Calculated properties

tetragonal lithium scandium oxide (LiScO$_{2}$) (space group P4$_{1}$2$_{1}$2) | MACE-MPA-0 (machine-learned potential) | arithmetic mean of the Voigt and Reuss shear moduli: 17.56 GPa | polycrystalline Young's modulus (Hill): 47.48 GPa | C$_{11}$: 64.73 GPa | C$_{12}$: 54.59 GPa | C$_{13}$: 37.58 GPa | C$_{33}$: 92.69 GPa
hexagonal cadmium monosulfide (CdS) (space group P6$_{3}$mc), with the lattice vectors of CdSe | PET-OMat-S (machine-learned potential) | arithmetic mean of the Voigt and Reuss shear moduli: 17.98 GPa | polycrystalline Young's modulus (Hill): 44.04 GPa | C$_{11}$: 52.08 GPa | C$_{12}$: 16.82 GPa | C$_{13}$: 11.51 GPa | C$_{33}$: 56.26 GPa [lab value: unstrained CdS (P63mc): shear modulus = 15 GPa, Young's modulus = 45 GPa; unstrained CdS (hexagonal (6mm), P63mc): C13 = 46.4 GPa (single crystal); unstrained CdS (hexagonal, P63mc): C11 = 81.6 GPa (single crystal), C33 = 91.83 GPa (single crystal, 298 K); unstrained CdS (wurtzite, P63mc): C12 = 52.08 GPa (single crystal, 300 K, adiabatic)]
trigonal Mg$_{3}$STe$_{2}$ (space group P3m1) | PET-OMAD-S+D3(BJ) (machine-learned potential) | arithmetic mean of the Voigt and Reuss shear moduli: 11.75 GPa | polycrystalline Young's modulus (Hill): 32.30 GPa | C$_{11}$: 62.93 GPa | C$_{12}$: 34.95 GPa | C$_{13}$: 30.72 GPa | C$_{33}$: 68.99 GPa
CrMnB8 (space group C2/m) | PET-OMat-S (machine-learned potential) | arithmetic mean of the Voigt and Reuss shear moduli: 224.8 GPa | polycrystalline Young's modulus (Hill): 527.6 GPa | Poisson's ratio (Hill): 0.174 | v$_{L}$ (polycrystal): 11.40 km/s | shear sound speed (polycrystalline): 7.166 km/s | Debye temperature Θ$_{D}$ from the average sound velocity: 1209 K
B2 TiRu (space group Pm-3m) | PET-MAD-S 1.6 (machine-learned potential) | arithmetic mean of the Voigt and Reuss shear moduli: 102.9 GPa | polycrystalline Young's modulus (Hill): 256.1 GPa | C$_{11}$: 390.6 GPa | C$_{12}$: 55.44 GPa | C$_{44}$: 73.41 GPa
BaSrHf2O6 (space group Fm-3m, No. 225) | MACE-MPA-0 (machine-learned potential) | arithmetic mean of the Voigt and Reuss shear moduli: 98.66 GPa | polycrystalline Young's modulus (Hill): 246.1 GPa | C$_{11}$: 316.9 GPa | C$_{12}$: 84.76 GPa | C$_{44}$: 88.49 GPa | Poisson's ratio (Hill): 0.247
tetragonal aluminium orthophosphate (AlPO$_{4}$) (space group I$\bar{4}$) | DFT (LDA) | arithmetic mean of the Voigt and Reuss shear moduli: 20.38 GPa | polycrystalline Young's modulus (Hill): 45.57 GPa | C$_{11}$: 58.95 GPa | C$_{12}$: -22.66 GPa | C$_{13}$: 15.49 GPa [lab value: AlPO4 (berlinite, P3121): shear modulus = 33 GPa (single crystal, 298 K, isotropic average)]
hexagonal lithium bromide (LiBr) (space group P6$_{3}$/mmc) | PBE+D3(BJ) | arithmetic mean of the Voigt and Reuss shear moduli: 21.34 GPa | polycrystalline Young's modulus (Hill): 52.32 GPa | E − E$_{rocksalt}$: 13.15 meV atom⁻¹ | Poisson's ratio (Hill): 0.226 | v$_{L}$ (polycrystal): 4.063 km/s [lab value: LiBr (Fm-3m): Poisson's ratio = 0.256 (298 K, isotropic value quoted from compiled elastic data), longitudinal speed of sound = 3.62 km/s (298 K); LiBr (NaCl structure, Fm-3m): shear modulus = 15.02 GPa (polycrystal, 298 K, Voigt-Reuss-Hill average of single-crystal constants, from single-crystal elastic constants), Young's modulus = 37.67 GPa (polycrystal, 298 K, Voigt-Reuss-Hill average of single-crystal constants, from single-crystal elastic constants)]
monoclinic PdNi$_{3}$ (space group C2/m) | MEAM (force field) | arithmetic mean of the Voigt and Reuss shear moduli: 74.27 GPa | polycrystalline Young's modulus (Hill): 196.8 GPa | Poisson's ratio (Hill): 0.325 | v$_{L}$ (polycrystal): 5.424 km/s | shear sound speed (polycrystalline): 2.763 km/s | Debye temperature Θ$_{D}$ from the average sound velocity: 402.0 K
zinc-blende boron antimonide | DFT (LDA) | arithmetic mean of the Voigt and Reuss shear moduli: 91.61 GPa | polycrystalline Young's modulus (Hill): 215.9 GPa | C$_{11}$: 204.1 GPa | C$_{12}$: 65.76 GPa | C$_{44}$: 110.5 GPa
cubic trilithium bismuthide | DFT (LDA) | arithmetic mean of the Voigt and Reuss shear moduli: 27.06 GPa | polycrystalline Young's modulus (Hill): 63.97 GPa | C$_{11}$: 48.28 GPa | C$_{12}$: 26.16 GPa | C$_{44}$: 48.49 GPa
orthorhombic Al$_{4}$PSb$_{3}$ (space group Pmm2) | DFT-r2SCAN | arithmetic mean of the Voigt and Reuss shear moduli: 36.24 GPa | polycrystalline Young's modulus (Hill): 91.04 GPa | Poisson's ratio (Hill): 0.256 | Vickers hardness (empirical model): 5.472 GPa | v$_{L}$ (polycrystal): 5.341 km/s
GaIn3N4 (space group P-43m) | DFT-PBE (remark: doubtful) | arithmetic mean of the Voigt and Reuss shear moduli: 57.72 GPa | polycrystalline Young's modulus (Hill): 151.0 GPa | C$_{11}$: 174.7 GPa | C$_{12}$: 109.5 GPa | C$_{44}$: 84.57 GPa | Poisson's ratio (Hill): 0.308
orthorhombic CdHgSTe (space group Pmm2) | PET-MAD-S 1.6 (machine-learned potential) | arithmetic mean of the Voigt and Reuss shear moduli: 14.87 GPa | polycrystalline Young's modulus (Hill): 40.37 GPa | Poisson's ratio (Hill): 0.357 | v$_{L}$ (polycrystal): 3.209 km/s | shear sound speed (polycrystalline): 1.513 km/s | Debye temperature Θ$_{D}$ from the average sound velocity: 162.8 K
orthorhombic TiMoCo$_{2}$ (space group Cmmm) | PET-OMat-S (machine-learned potential) | arithmetic mean of the Voigt and Reuss shear moduli: 59.61 GPa | polycrystalline Young's modulus (Hill): 162.9 GPa | Poisson's ratio (Hill): 0.366 | v$_{L}$ (polycrystal): 5.805 km/s | shear sound speed (polycrystalline): 2.666 km/s | Debye temperature Θ$_{D}$ from the average sound velocity: 380.8 K
monoclinic NiCdZn$_{2}$O$_{4}$ (space group Cm) | SevenNet-l3i5 (machine-learned potential) | arithmetic mean of the Voigt and Reuss shear moduli: 18.20 GPa | polycrystalline Young's modulus (Hill): 51.33 GPa | Poisson's ratio (Hill): 0.410 | v$_{L}$ (polycrystal): 4.595 km/s | shear sound speed (polycrystalline): 1.793 km/s | Debye temperature Θ$_{D}$ from the average sound velocity: 254.7 K